[r²SCAN] Fe6Ga6Sc (Immm): volume = 14 Å³ per atom; vs lab value: volume 13.99 Å³/atom (diffraction)